First-principles data

ordered Ge0.5Si1.5C3 in Cm, gallium substituting for silicon (Ga_Si) (site 3 of 3), 16.7% Ga
functional: PBE
remark: doubtful
a: 16.31 Å
unit-cell edge length b: 2.804 Å
unit cell dimension c: 4.514 Å
average distance from the impurity site to the 2 nearest atoms: 2.067 Å

NbS2 in I41/amd
functional: PBEsol
a: 4.814 Å
unit cell dimension c: 9.543 Å
density ρ: 4.716 g/cm³
average distance from each atom to its closest neighbor: 2.410 Å
shortest interatomic contact: 2.410 Å
measured: NbS2 (rhombohedral, R3m): density 4.4 g/cm³ (298 K)

Heusler FeCo2Ge in Fm-3m
functional: PBEsol
a: 5.649 Å
density ρ: 9.079 g/cm³
average distance from each atom to its closest neighbor: 2.446 Å
shortest interatomic contact: 2.446 Å
measured: a = 5.738 Å

Ir7Pt in Cmmm
functional: r²SCAN
a: 5.460 Å
unit-cell edge length b: 7.732 Å
unit cell dimension c: 5.463 Å

Co4Pd in Immm
functional: PBE
a: 2.586 Å
unit-cell edge length b: 3.532 Å
unit cell dimension c: 13.02 Å
density ρ: 9.556 g/cm³
average distance from each atom to its closest neighbor: 2.440 Å
shortest interatomic contact: 2.404 Å

scheelite SrWO4 in I41/a
functional: PBEsol
a: 5.406 Å
unit cell dimension c: 11.84 Å
density ρ: 6.437 g/cm³
average distance from each atom to its closest neighbor: 1.914 Å
shortest interatomic contact: 1.786 Å
measured: a = 5.4, c = 11.91 Å (scheelite type), density 6.354 g/cm³ (scheelite)

Ni3In2Bi2 in C2/m
functional: r²SCAN
a: 12.45 Å
unit-cell edge length b: 4.189 Å
unit cell dimension c: 5.412 Å
density ρ: 10.17 g/cm³
average distance from each atom to its closest neighbor: 2.678 Å
angle β between the conventional lattice vectors a and c: 107.7 deg

Bi4InSbTe9 in P1
functional: PBE+D3(BJ)
a: 4.351 Å
unit-cell edge length b: 10.34 Å
unit cell dimension c: 11.46 Å

Ti2HfCN2 in Imm2
functional: r²SCAN
a: 3.102 Å
unit-cell edge length b: 4.360 Å
unit cell dimension c: 9.322 Å

Cu2O in Pn-3m, Co substituting for Cu, 1 in 16
functional: PBE
a: 4.307 Å
average distance from the impurity site to the 2 nearest atoms: 1.839 Å
atomic volume change ΔΩ/Ω_0: -0.149 %

Hg3SSeTe in P3m1
functional: PBE
a: 4.462 Å
unit cell dimension c: 10.95 Å
density ρ: 7.388 g/cm³
average distance from each atom to its closest neighbor: 2.683 Å
shortest interatomic contact: 2.574 Å

GeTe, (100)-oriented film, about 12 Å thick
functional: PBEsol
a: 4.177 Å
unit-cell edge length b: 4.178 Å
average distance from each atom to its closest neighbor: 2.748 Å
thickness d from the bottommost to the topmost atom: 8.976 Å

Hf2V2GeSi in P4mm
functional: PBEsol
a: 3.640 Å
unit cell dimension c: 7.156 Å

CuPt-ordered InGaSb2 in R3m, under -1.5% of biaxial strain in the (0001) plane ({111} on the underlying cubic axes)
functional: PBEsol
a: 4.400 Å
unit cell dimension c: 22.14 Å

ordered Hf0.75Zr0.25O2 in P-4m2
functional: PBEsol
a: 3.570 Å
unit cell dimension c: 10.31 Å

TaW in Cmmm
functional: r²SCAN
a: 3.228 Å
unit-cell edge length b: 4.615 Å
unit cell dimension c: 4.525 Å
density ρ: 17.97 g/cm³
average distance from each atom to its closest neighbor: 2.779 Å
shortest interatomic contact: 2.779 Å

SnGe3 in P3m1
functional: PBEsol
a: 4.153 Å
unit cell dimension c: 6.876 Å
density ρ: 5.443 g/cm³
average distance from each atom to its closest neighbor: 2.511 Å
minimum pair distance r_min (H atoms omitted): 2.468 Å

CoNiAl2 in P4/mmm, gold substituting for nickel (Au_Ni), 25% Au
functional: PBE
a: 2.924 Å
unit cell dimension c: 5.817 Å
average distance from the impurity site to the 8 nearest atoms: 2.643 Å
atomic volume change ΔΩ/Ω_0: 4.523 %

InAs in I-4m2
functional: PBE
a: 5.500 Å
unit cell dimension c: 3.103 Å
density ρ: 6.715 g/cm³
average distance from each atom to its closest neighbor: 2.857 Å
average bond length from As to its 6 closest atoms: 2.939 Å
measured: InAs (cubic, F-43m): density 5.667 g/cm³ (300 K)

CuSn4 in Ccce
functional: PBE
a: 6.409 Å
unit-cell edge length b: 12.05 Å
unit cell dimension c: 6.396 Å
density ρ: 7.239 g/cm³
average distance from each atom to its closest neighbor: 2.806 Å
shortest interatomic contact: 2.806 Å

BAlSb2 in P-4m2
functional: PBE
a: 4.030 Å
unit cell dimension c: 5.926 Å

ZrSSe, 2D slab
functional: PBE
a: 3.741 Å
average distance from each atom to its closest neighbor: 2.615 Å
thickness d from the bottommost to the topmost atom: 3.026 Å
average bond length from S to its 3 closest atoms: 2.567 Å

MnCoP in P-62m
functional: PBE
a: 5.844 Å
unit cell dimension c: 3.435 Å
density ρ: 7.101 g/cm³
average distance from each atom to its closest neighbor: 2.275 Å
average bond length from P to its 9 closest atoms: 2.358 Å

InAl2GaAs3Sb in Cm
functional: r²SCAN
a: 13.87 Å
unit-cell edge length b: 4.170 Å
unit cell dimension c: 7.223 Å
density ρ: 4.721 g/cm³
average distance from each atom to its closest neighbor: 2.500 Å
angle β between the conventional lattice vectors a and c: 99.96 deg